Simulation summary

| formula | lab value | method | isotropic shear modulus [GPa] | isotropic Young's modulus [GPa] | isotropic Poisson's ratio | elastic constant C11 [GPa] | elastic constant C12 [GPa] | elastic constant C13 [GPa] |
|---|---|---|---|---|---|---|---|---|
| rhombohedral GeTe | shear modulus 23.4 GPa (ultrasonic pulse-echo time of flight), Young's modulus 58.5 GPa (rhombohedral, ceramic, 300 K, derived from ultrasonic sound velocities), Poisson's ratio 0.25 (rhombohedral, ceramic, 300 K, derived from ultrasonic sound velocities) | RPBE | 17.4 | 41.9 | 0.202 | 73.6 | 16.3 | 12.7 |